Calculations on gallium(III) arsenide (GaAs) with PBEsol (remark: without LO-TO splitting) yield a highest Γ-point phonon frequency of 267 cm^-1. In experiments on it, the highest zone-centre phonon is 268.2 cm⁻¹ (far-infrared ellipsometry).

Calculations on trigonal K2PtC2 (P-3m1) with r2SCAN (remark: without LO-TO splitting) yield a highest Γ-point phonon frequency of 1829 cm^-1. As measured, it has a highest zone-centre phonon of 1840 cm⁻¹ (powder, Raman).

Calculations on TaSiC2 (P63mc) with PBEsol (remark: without LO-TO splitting) yield a highest Γ-point phonon frequency of 712 cm^-1.

Calculations on B2 CoFe (pressurized to 1.5 GPa) with SevenNet-0 (machine-learned potential) (remark: without LO-TO splitting) yield a highest Γ-point phonon frequency of 236 cm^-1.

With vdW-DF-cx, we obtain for trigonal copper indium selenide (CuInSe2) (P3m1) (biaxially strained by +2% in the (0001) plane) (remark: without LO-TO splitting) a highest Γ-point phonon frequency of 222 cm^-1. In the lab, unstrained CuInSe2 (I-42d) shows a highest zone-centre phonon of 212 cm⁻¹ (unpolarised far-infrared reflectivity).

Calculations on monoclinic CdGaS2Cl (P2/m) with LDA (remark: without LO-TO splitting) yield a highest Γ-point phonon frequency of 382 cm^-1.

With PBE, we obtain for trigonal CaAl2Si2 (P-3m1) ((0001) biaxial strain, ε_∥ = +3%, ε_⊥ = 0) (remark: without LO-TO splitting) a highest Γ-point phonon frequency of 337 cm^-1.

With MACE-MPA-0+D3(BJ) (machine-learned potential), we obtain for orthorhombic ordered Hg0.8Cd0.2Te (Imm2) (remark: without LO-TO splitting) a highest Γ-point phonon frequency of 142 cm^-1. In experiments on Hg0.8Cd0.2Te (alloy, F-43m), the highest zone-centre phonon is 151.5 cm⁻¹ (film, 300 K, far-infrared reflectivity).